Q: What does PBE give for orthorhombic Nb2CSi (Pmmn, orthorhombic)?
A: The V/N is 14.3 Å³ per atom.

Q: What does LDA give for tetragonal Na2HgO2 (I4/mmm, tetragonal) (+1.6% (001) biaxial strain)?
A: The V/N is 14.5 Å³ per atom.
Measurements on unstrained Na2HgO2 (I4/mmm) find a volume of 15.49 Å³/atom (diffraction).

Task: estimate the r²SCAN result for orthorhombic Pb3ZrSn2O9 (Pmm2, orthorhombic).
Answer: V/N 14.0 Å³ per atom

Task: estimate the SevenNet-l3i5+D3(BJ) (machine-learned potential) result for Zn4SnSiO8 (I-4).
Answer: V/N 12.6 Å³ per atom